tetragonal HfGeS4 (space group I4_1/a) was studied in HSE06, where its theoretical min. direct gap equals 1.454 eV. rhombohedral BAl6P6As (space group R3m) was studied in HLE16, where its m_e* equals 0.23 m0. Within PBEsol, Ca4SbTe2Cl (space group I4/mmm) is found to have a minimum optical phonon frequency ω_min at the Γ point (imaginary modes negative) of 34.28 cm-1. Within PBEsol, monoclinic Ba2CaSnSeS3 (space group Pm) is found to have a max. Γ phonon freq. (computed cell) of 221.0 cm-1. trigonal ScGe2SbSe5 (space group P3m1) was studied in optB88-vdW, where its E_form equals -0.7 eV per atom. Within PBEsol, cubic Ag3AsSe4 (space group P-43m) is found to have a density of electronic states g(E) within roughly 0.2 eV on either side of the Fermi level of 0.484 states/eV per atom, a G_VRH of 10.48 GPa, an E_Hill of 29.65 GPa, a second-order elastic constant C11 of 65.24 GPa, a second-order elastic constant C12 of 54.19 GPa and a second-order elastic constant C44 of 16.06 GPa. monoclinic PbTiO3 (space group P2_1/m) was studied in LC-ωPBE, where its theoretical band-gap energy equals 9.1 eV. Within r2SCAN+D3(BJ), trigonal Zn2Al2S2Se3 (space group P-3m1) (remark: without LO-TO splitting) is found to have a highest Γ-point phonon frequency of 574 cm-1. CaTlSbBr2Cl4 (space group C2) (-3% uniaxial strain along [001]) was studied in r2SCAN (remark: without LO-TO splitting), where its highest Γ-point phonon frequency equals 238 cm-1. Within HSE06, cubic YCo4Ga (space group F-43m) (-3% [001] uniaxial strain) is found to have a total magnetic moment per atom of 1.2 μB per atom. When unstrained YCo4Ga (alloy, P6/mmm) is measured, the saturation moment per atom is 0.7167 μB (4 K, magnetisation to 9 T). Within PBEsol, BaLaCu2As2 (space group P-3m1) is found to have a theoretical band-gap energy of 0.0 eV. Within vdW-DF-cx, rhombohedral AgGaTe2 (space group R3m) is found to have a density of electronic states g(E) within roughly 0.2 eV on either side of the Fermi level of 0.257 states/eV per atom and a mean Fermi velocity ⟨v_F⟩ of 3.529 10⁵ m/s. Zr2Si (space group I4/mcm) (-0.8% biaxial strain in the (001) plane) was studied in PBEsol, where its theoretical band-gap energy equals 0.0 eV. Experiment gives unstrained Zr2Si (tetragonal, I4/mcm) a band gap of 0 eV (metallic, no gap). Within r2SCAN, monoclinic GaAlSb2 (space group C2/m) is found to have a minimum optical phonon frequency ω_min at the Γ point (imaginary modes negative) of 42.28 cm-1, a mean κ_lat (T = 300 K) of 19.90 W/(m K) and an average κ_L at 300 K (isotopically pure) of 20.34 W/(m K). monoclinic Pb3GeSSe3 (space group Cm) (at the lattice parameters of Pb3SnSSe3) was studied in HSE06, where its theoretical min. direct gap equals 1.090 eV. Within OFR2, AgCd2GaSe4 (space group I-42m) is found to have a volume per atom of 26 Å^3/atom. tetragonal GeS2 (space group I-42d) (biaxially strained by +3% in the (001) plane, cell otherwise fixed) was studied in HSE06, where its theoretical band-gap energy equals 3.8 eV. As measured, unstrained GeS2 (amorphous) has an optical gap of 3.15 eV. B2 PdIn ((111) plane strained biaxially by +2%) was studied in LDA, where its minimum optical phonon frequency ω_min at the Γ point (imaginary modes negative) equals 126.9 cm-1. Within r2SCAN+D3(BJ), cubic Mg6TiO8 (space group Fm-3m) is found to have a volume per atom of 10 Å^3/atom. monoclinic Na2AcScSe4 (space group P2/m) was studied in SevenNet-0 (machine-learned potential), where its minimum optical phonon frequency ω_min at the Γ point (imaginary modes negative) equals 57.55 cm-1. tetragonal RbN3 (space group I4/mcm) (at the lattice parameters of KN3) was studied in r2SCAN (remark: without LO-TO splitting), where its highest Γ-point phonon frequency equals 2129 cm-1. When unstrained RbN3 (I4/mcm) is measured, the highest zone-centre phonon is 2008 cm⁻¹ (infrared). RuTe2 (space group Pa-3) (at 3 GPa) was studied in PBEsol, where its G_VRH equals 87.62 GPa, its E_Hill equals 219.4 GPa, its second-order elastic constant C11 equals 297.3 GPa, its second-order elastic constant C12 equals 72.29 GPa, its second-order elastic constant C44 equals 74.06 GPa and its Hill-averaged Poisson ratio equals 0.252. MgSnNi2 (space group Fm-3m) was studied in HSE06, where its E_form equals -0.3 eV per atom. Within HSE12, TiO (space group P-62m) (+1.5% biaxial strain in the (0001) plane) is found to have a theoretical band-gap energy of 0.0 eV.